Computed values

| Formula | Symmetry | System | experiment | Theory | Remark | Result |
|---|---|---|---|---|---|---|
| Bi2Ca2O4IBr | Pm, No. 6 | - | - | HSE06 | doubtful: it includes the strain energy of another functional's geometry | energy of mixing from CaBiO2I and CaBiO2Br in the Cmcm structure 2.771 meV/atom |
| SiGeC2 | Pmn2_1, No. 31 | - | - | HSE06 | - | mean electron effective mass 0.35 m_e |
| Ga2AlAs3 | C2 | (100) surface, 18.0 Å film | - | PBEsol+D3 | doubtful: it includes the strain energy of another functional's geometry | surface energy 1.0 J/m2 |
| InLuO3(100) | Pnma, No. 62 | 11.4 Å film | - | HISS+SOC | - | calculated smallest direct gap 4.011 eV |
| CaGa2Al2 | P4/nmm | (100) surface, 8.6 Å film | - | rVV10 | - | density of states within about 0.2 eV of the Fermi level 0.410 states/eV per atom |
| HfNb4MoN6 | R3 | - | - | r²SCAN | - | density of states within about 0.4 eV of the Fermi level 0.181 states/eV per atom |
| NbReS4 | P-1 | sheet, 1 layer | - | MVS | - | ionization energy 6.3 eV |
| P4N6O | Pnnm | (010) surface, 6.9 Å film | - | TASK | - | ionization energy 6.8 eV |
| Mg2Sc3Ag | P4/mmm | neutral Mg vacancy, 24-atom cell | - | HSE12 | - | density of states within about 0.4 eV of the Fermi level 0.624 states/eV per atom |
| TiZnF6 | P-31c, No. 163 | - | - | HSE06 | - | calculated widest gap near the Fermi level 6.781 eV; calculated gap between filled and empty levels 6.781 eV |
| NbZr5CN5 | P4/mmm, No. 123 | Ta substitutional on Nb (Ta_Nb), 1 in 4 | - | HSE06 | - | density of states within about 0.4 eV of the Fermi level 0.225 states/eV per atom |
| NbZrHf2S8 | Pm, No. 6 | 2D sheet, 2 layers | - | r2SCAN+rVV10+SOC | - | density of states within about 0.2 eV of the Fermi level 0.330 states/eV per atom |
| ScSrSb | P4/nmm, No. 129 | - | - | HSE06 | - | density of states within about 0.2 eV of the Fermi level 0.465 states/eV per atom |
| SrPdP | P213 | Ag substituting for Pd, 1 in 8 | - | r²SCAN | - | density of states within about 0.4 eV of the Fermi level 0.362 states/eV per atom |
| Pt10Mo5Ta | Immm, No. 71 | - | - | r²SCAN | - | density of states within about 0.4 eV of the Fermi level 1.009 states/eV per atom; energy of mixing from Mo3Pt5 and Ta3Pt5 in the Cmmm structure 27.76 meV/atom |
| Rb2WF4Cl2 | C2/m | (010) surface, 9.2 Å film | - | GGA-PBEsol | - | work function 2.9 eV |
| HgAg2GeSe4(100) | I-42m, No. 121 | 14.7 Å film | - | GGA-PBEsol | - | electron affinity 5.3 eV |
| LaCsTe2(11-20) | R-3m, No. 166 | 11.7 Å film | - | GGA-PBEsol | - | ionization energy 4.1 eV |
| AlIn3As2Sb2 | P1, No. 1 | neutral In vacancy (V_In) (site 1 of 3), 32-atom cell | - | BLYP | doubtful | net spin moment of the cell 0.216 μB; largest spin moment on one atom 0.027 μB |
| MgZn2O3 | P-3m1 | (11-20) surface, 6.0 Å film | - | PET-OMat-S (machine-learned potential) | - | surface energy 1.5 J/m2 |
| PdAl2 | Fm-3m | W substituting for Pd, 1 in 16 | - | r2SCAN+SOC | doubtful | substitution energy 4.1 eV |
| double perovskite Sr2AlTaO6 | Fm-3m | As substituting for Al, 1 in 4 | - | BEEF-vdW | - | calculated gap between filled and empty levels 1.834 eV |
| GeS | P3m1, No. 156 | - | GeS (Pnma): volume = 20.48 Å³/atom (diffraction) | r2SCAN+rVV10 | - | volume 24 Å³/atom |
| BiTl2ScSe4 | P2/m, No. 10 | neutral Bi-on-Tl antisite (Bi_Tl) (site 1 of 2), 32-atom cell | - | LDA | - | net spin moment of the cell 0.082 μB; largest spin moment on one atom 0.030 μB |
| Ag3MnSe4(100) | I-42m, No. 121 | 14.6 Å film | - | AM05 | - | work function 5.4 eV |
| CaRbBrI2(010) | P2_1/m, No. 11 | 4.6 Å film | - | HSE06 | - | calculated smallest direct gap 5.080 eV |
| GaIn2As2Sb | I-4m2, No. 119 | - | - | HSE06 | doubtful: the gap is so narrow that the bands may be inverted | hole mass (harmonic mean over directions) 0.047 m_e |
| W4VSi10(010) | Fmmm, No. 69 | 7.8 Å film | - | r2SCAN+SOC | doubtful: it includes the strain energy of another functional's geometry | surface energy 2.5 J/m2 |
| Al2CuCo2(110) | I4/mmm, No. 139 | 4.0 Å film | - | GGA-PBEsol | - | surface energy 1.8 J/m2 |
| SrB2C2 | I4/mcm, No. 140 | - | - | PET-OMat-S (machine-learned potential) | - | formation energy -0.3 eV/atom |
| InBa2O3Cl(100) | P4/nmm, No. 129 | 8.4 Å film | - | GGA-PBEsol | - | surface energy 0.7 J/m2 |
| Pd7MgSb2As2 | C2/m, No. 12 | neutral B at an interstitial site (B_i), 48-atom cell, from the pure elements | - | r2SCAN+SOC | doubtful: it includes the strain energy of another functional's geometry | formation energy 0.6 eV |